Simulation summary

vdW-DF-cx gives CuRh₅ in P3̄m1, trigonal a volume of 13.3 Å³ per atom. r²SCAN predicts that Bi₂Rh₃S₂ in C2/m, monoclinic has a theoretical density of 9.34 g/cm^3, a decomposition energy (negative if stable) of 11 meV per atom, an atomization energy per atom of 4.25 eV/atom and a density of states at the Fermi level of 0.30 per eV per atom. r²SCAN+rVV10 gives a (202̄1) slab of Cu₂NaTe₂ in P3̄m1, trigonal a work function Φ of 4.51 eV. r²SCAN, intrinsic part, bands filled at 300 K gives CuNiZr₄ in I422, tetragonal a collinear spin Hall conductivity from r2SCAN with spins parallel to the spin current of 101 ħ/e S/cm and a σSH (r2SCAN) of 184 ħ/e S/cm. Boltzmann equation in the hybrid HSE06 gives CrCaLiF₆ in P3̄1c, trigonal (remark: without scattering by spins) a lattice thermal conductivity anisotropy ratio κ_max/κ_min at 300 K (BTE, HSE06) of 1.01, a lowest principal lattice thermal conductivity (LTC) at 300 K from an HSE06 phonon BTE calculation of 3.74 W m-1 K-1 and an average lattice thermal conductivity at 300 K (HSE06) of 3.8 W m-1 K-1. HSE06, on the structure from r²SCAN+U, of the electrons alone, at long wavelengths predicts that CoNa₄O₃ in Cc, monoclinic has a Δn of 0.020 and a refractive index n of 1.704. r²SCAN predicts that a (011̄5) slab of SnInO₂ in R3̄m, rhombohedral has a surface energy per unit area of 0.49 J m-2. r²SCAN gives Ir₈Mn in I4/mmm, tetragonal a theoretical density of 20.88 g/cm^3, a decomposition energy (negative if stable) of 25 meV per atom, an atomization energy per atom of 6.77 eV/atom and a density of states at the Fermi level of 0.72 per eV per atom. phonons alone in PBEsol, at 300 K predicts that HgY₃C in Imma, orthorhombic has an electron mean free path at 300 K of 2.1 nm. AMSET without the carriers' screening of phonons (r²SCAN's bands fitted to HSE06's, with spin-orbit coupling) predicts that BeMgGe₂P₄ in I4̄, tetragonal has an AMSET-calculated hole mobility μh at 900 K of 37 cm²/(V s), an AMSET power factor S²σ at optimal hole doping at 900 K of 52.1 μW/(cm K²), an AMSET thermopower at 900 K for 10¹⁹ cm⁻³ hole doping of 503 μV K⁻¹, a figure of merit zT at 900 K and optimal hole doping, using an assumed value of κl of 1.98, an AMSET-calculated p-type mobility at 900 K along the axis with the second-highest mobility of 37 cm²/(V s) and a hole POP scattering rate at 900 K (undoped crystal) of 64.0 per ps. r²SCAN predicts that CuHfGe₂ in P4/nmm, tetragonal has a ΔEf of -0.43 eV/atom. r²SCAN predicts that calcium magnesium orthosilicate olivine has a lattice contribution to the thermal conductivity at 300 K, maximized over direction (Boltzmann equation, r2SCAN functional) of 7.75 W m-1 K-1. HSE06 with spin-orbit coupling gives Ga2Te5 in C2/m a calculated Eg of 0.79 eV. When Ga2Te5 (I4/m) is measured, the smallest direct gap is 1.36 eV (film, optical absorption corrected for scattering). r²SCAN predicts that BeMoTaB in Amm2, orthorhombic has a volume of 11.3 Å³ per atom. Boltzmann equation in PBEsol gives Bi3ScO6 in R-3 (temperature: 300) a PBEsol-BTE average phonon linewidth normalized by frequency at 300 K of 9.22 %. r²SCAN predicts that RhNiHf₄ in F4̄3m, cubic has a net spin moment of 0.00 μ_B/atom. r²SCAN gives a (1̄11) slab of Al₃Sr₃N₅ in P1̄, triclinic a surface energy per unit area of 1.18 J m-2. r²SCAN predicts that Ca₈N₅ in F4̄3m, cubic has a bulk elastic modulus of 57 GPa. DD-r²SCANH with spin-orbit coupling predicts that barium cadmium niobate in P3̄m1, trigonal has a bandgap difference (lowest direct − fundamental, DD-r2SCANH) of 0.13 eV. HSE predicts that GaZn₂CuS₄ in I4̄, tetragonal (temperature: 300) has a highest principal lattice thermal conductivity at 300 K from the Peierls–Boltzmann equation with the HSE06 hybrid functional of 14.58 W m-1 K-1, a direction-averaged LTC in the isotopically pure limit at 300 K (phonon BTE at the HSE06 level) of 14.78 W m-1 K-1, a proportion of heat-carrying phonon scattering due to 4-phonon interactions at 300 K (Peierls-Boltzmann equation, HSE06 hybrid functional) of 14.0 %, a cutoff MFP giving half of the total lattice thermal conductivity at 300 K by the BTE with the HSE06 hybrid functional of 305.7 nm, a lattice thermal conductivity κa at 300 K (Boltzmann transport, HSE06 hybrid functional) of 14.55 W m-1 K-1 and a BTE-calculated LTC along the b axis at 300 K using HSE06 of 14.55 W m-1 K-1. r²SCAN+rVV10 gives Hg2CdSeS2 in Cmc21 a volume of 26.5 Å³ per atom. r²SCAN gives Ta₅Pb₁₁O₂₆ in C2/m, monoclinic a largest site-resolved magnetic moment of 0.11 μ_B, a μ0M of 0.02 T and a Fermi-level spin polarization magnitude of 26 %. r²SCAN predicts that a (101̄4) slab of InRh₃Sc₂ in P3̄m1, trigonal has a surface energy per unit area of 1.69 J m-2. r²SCAN, with HSE06's ε∞ gives Cr₈O₂₁ in P1̄, triclinic a maximum zone-center phonon frequency with LO-TO splitting of 1097 cm-1. r²SCAN+U gives VIn₂O₅ in Pna2₁, orthorhombic a bulk elastic modulus of 185 GPa. r²SCAN predicts that Sc₂CeS₄ in Cmcm, orthorhombic has a volume of 21.1 Å³ per atom. r²SCAN gives Sn₂Pt₂Ba in P2₁/m, monoclinic a bulk elastic modulus of 88 GPa. r²SCANh predicts that ZnIn2SnO6 in Ibca has a calculated Eg of 2.46 eV. r²SCAN gives a (110) slab of Zr₈O₃N in P2/m, monoclinic a surface energy per unit area of 1.99 J m-2. PBE0 gives Sr3SiO in Pnma a calculated minimum vertical gap between the valence and conduction bands of 1.33 eV, a calculated electronic band gap Eg with SOC included of 1.32 eV, a theoretical density of 3.98 g/cm^3 and a decomposition energy (negative if stable) of -15 meV per atom. As measured, it has an optical gap of 0.84 eV (from a Tauc plot for a direct gap, at room temperature, by diffuse reflectance, on a pressed powder) and a band gap of 0.84 eV (powder, diffuse reflectance). r²SCAN+rVV10 gives AuLaSb₂ in P4/nmm, tetragonal (remark: with spin-orbit coupling) a decomposition energy (negative if stable) of 41 meV per atom. r²SCAN gives Hf₂CO in R3̄m, rhombohedral a net spin moment of 0.00 μ_B/atom.